Computed values

Crystal & Symmetry & System & Functional & Cell volume per atom [Å^3/atom] & expt. \\
\hline
AgIn3As2S2 & P-4m2 & at 4.5 GPa & MACE-MPA-0 (machine-learned potential) & 26 & - \\
InGeSn4Te6 & C2/m & - & r2SCAN & 31 & - \\
HfZrN2Se & C2/m & - & PET-OMat-S (machine-learned potential) & 15 & - \\
α-Sn & Fd-3m & - & PET-OMat-S (machine-learned potential) & 37 & volume 34.19 Å³/atom (diffraction) \\
TlK4CuO2S & P4/mmm & - & MACE-MPA-0 (machine-learned potential) & 28 & - \\
Cr3N & P6_322 & - & r2SCAN & 10 & - \\
HgTe & F-43m & +3% uniaxial strain along [111] & optPBE-vdW & 38 & unstrained HgTe (F-43m): volume 33.70 Å³/atom (diffraction) \\
MnNi3S4 & P-43m & -1.5% biaxial strain in the (110) plane & PBEsol & 16 & - \\